{"compound": "InOsO4", "space_group": "P21/c", "method": "r²SCAN", "atomic volume [Å3/atom]": 11.7}
{"compound": "Ti2Mn3Al", "space_group": "P6_3/mmc", "system": "spin polarization neglected", "method": "r²SCAN", "atomic volume [Å3/atom]": 13.0}
{"compound": "Heusler Ru2FeSi", "method": "r²SCAN", "atomic volume [Å3/atom]": 12.7}
{"compound": "GeSeS2", "space_group": "P212121", "method": "r²SCAN", "atomic volume [Å3/atom]": 26.3}
{"compound": "CuFeO2 (copper(I) ferrite)", "space_group": "P4_12_12", "measured": "CuFeO2 (R-3m): volume = 11.41 Å³/atom (diffraction)", "method": "HSE06", "atomic volume [Å3/atom]": 13.7}
{"compound": "Ti4Fe3Zn5", "space_group": "P-6m2", "method": "PBEsol", "atomic volume [Å3/atom]": 13.5}
{"compound": "Mo2Si2O7", "space_group": "C2/m", "method": "r2SCAN+U", "atomic volume [Å3/atom]": 11.8}
{"compound": "Zn3NiS5", "space_group": "Pmn2_1", "method": "r2SCAN+rVV10", "atomic volume [Å3/atom]": 18.0}
{"compound": "MgMoCo", "space_group": "Imma", "method": "r²SCAN", "atomic volume [Å3/atom]": 15.4}
{"compound": "Mg2Sc2Se5", "space_group": "C2/m", "method": "r2SCAN+rVV10", "atomic volume [Å3/atom]": 22.3}
{"compound": "Mg2O", "space_group": "P-6m2", "method": "r²SCAN", "atomic volume [Å3/atom]": 13.4}
{"compound": "Bi2GeS5", "space_group": "P-1", "method": "r2SCAN+rVV10", "atomic volume [Å3/atom]": 25.7}
{"compound": "LiLa3HfTiO9", "space_group": "Pc", "method": "r²SCAN", "atomic volume [Å3/atom]": 12.9}
{"compound": "In2Sn2S5", "space_group": "P-3m1", "method": "r2SCAN+rVV10", "atomic volume [Å3/atom]": 24.6}
{"compound": "NiV6Te6", "space_group": "P-62m", "method": "r2SCAN+rVV10", "atomic volume [Å3/atom]": 20.8}
{"compound": "MgFeSb4O12", "space_group": "Cmmm", "method": "r2SCAN+U", "atomic volume [Å3/atom]": 11.3}
{"compound": "Zn2PdIrS5", "space_group": "P-1", "method": "r2SCAN+rVV10", "atomic volume [Å3/atom]": 18.4}
{"compound": "Tm4Se3S3", "space_group": "I2_13", "method": "r²SCAN", "atomic volume [Å3/atom]": 25.9}
{"compound": "SrCuC", "space_group": "C2/m", "method": "r²SCAN", "atomic volume [Å3/atom]": 20.6}
{"compound": "NiTi2V2N3", "space_group": "P2_1/m", "method": "r²SCAN", "atomic volume [Å3/atom]": 10.0}
{"compound": "CoGeS4", "space_group": "C2/m", "method": "r2SCAN+rVV10", "atomic volume [Å3/atom]": 20.8}
{"compound": "BaWC2", "space_group": "P1", "method": "r2SCAN+rVV10", "atomic volume [Å3/atom]": 19.1}
{"compound": "Ag2ScInTe4", "space_group": "I-4", "method": "r2SCANh", "atomic volume [Å3/atom]": 34.1}
{"compound": "RuB3", "space_group": "P2_1/m", "method": "r²SCAN", "atomic volume [Å3/atom]": 8.4}
{"compound": "Ca5Fe2N6", "space_group": "C2/c", "method": "r²SCAN", "atomic volume [Å3/atom]": 14.1}
{"compound": "MnBr2", "space_group": "P-3m1", "method": "r2SCAN+U+rVV10", "atomic volume [Å3/atom]": 26.6}
{"compound": "Fe2NiGa", "space_group": "P4/nmm", "measured": "Fe2NiGa (Fm-3m): volume = 12.07 Å³/atom (diffraction)", "method": "r²SCAN", "atomic volume [Å3/atom]": 11.7}
{"compound": "ZnGeO2", "space_group": "Pca2_1", "method": "r²SCAN", "atomic volume [Å3/atom]": 14.7}
{"compound": "SrBC2", "space_group": "P21/c", "method": "r2SCAN+rVV10", "atomic volume [Å3/atom]": 13.6}
{"compound": "Ni4Pd3Cu", "space_group": "R-3m", "method": "r²SCAN", "atomic volume [Å3/atom]": 12.6}
{"compound": "Ir3Ge7", "space_group": "Im-3m", "method": "r²SCAN", "atomic volume [Å3/atom]": 16.5}
{"compound": "Sc4Fe2NiBe", "space_group": "R-3m", "method": "PBEsol", "atomic volume [Å3/atom]": 15.4}